Simulation summary

Al2Se3S2 (#8), with the lattice vectors of Ga2Se3S2
functional: HSE
calculated minimum vertical band gap: 3.002 eV
shear modulus (VRH average): 19.42 GPa
aggregate Young's modulus Y (VRH): 40.58 GPa
VRH Poisson's ratio: 0.045
polycrystalline P-wave velocity: 3.435 km s⁻¹
transverse acoustic velocity vT in polycrystalline form: 2.371 km s⁻¹

CBr2Se4 (#33), uniaxially strained by -1.5% along [010]
functional: HSE06+D3
calculated minimum vertical band gap: 2.624 eV
strain-induced change in total energy: 0.091 meV per atom
applied uniaxial stress (σ > 0 for tension): -0.073 GPa

calcium hexafluorotitanate (#148)
functional: HSE
calculated minimum vertical band gap: 7.125 eV
median photon energy of the optical transitions: 12.11 eV

rhombohedral LaGaO3 (R-3c), +3.6% shear strain between [0001] and [1-100]
functional: HSE
calculated minimum vertical band gap: 5.572 eV
strain-induced change in total energy: 3.917 meV per atom
shear component of the stress tensor: 2.983 GPa
measured: unstrained LaGaO3 (orthorhombic perovskite, Pnma): band gap = 4.4 eV

Ta2BaSe2S4 (#8)
functional: evGW0@r2SCAN
calculated minimum vertical band gap: 2.217 eV

LaSeCl (#62)
functional: HSE
calculated minimum vertical band gap: 2.128 eV

CdPb3SSe3 (#44), uniaxially strained by +1% along [100]
functional: mTASK
calculated minimum vertical band gap: 2.182 eV

Au2SnBr8 (#2)
functional: B3LYP
calculated minimum vertical band gap: 1.210 eV

LaYH2I4 (C2/m)
functional: rVV10
calculated minimum vertical band gap: 2.737 eV

ZnPb2F6 (#139), with the lattice vectors of Ba2ZnF6
functional: DD-r2SCANH
calculated minimum vertical band gap: 7.421 eV
median photon energy of the optical transitions: 11.64 eV

RbBrCl2 (#166), biaxial ε∥ = -2%, (0001) plane
functional: LDA
calculated minimum vertical band gap: 2.588 eV

tin diselenide (#227)
functional: GGA-PBEsol
calculated minimum vertical band gap: 0.358 eV
measured: SnSe2 (P-3m1): smallest direct gap = 1.62 eV (optical measurement)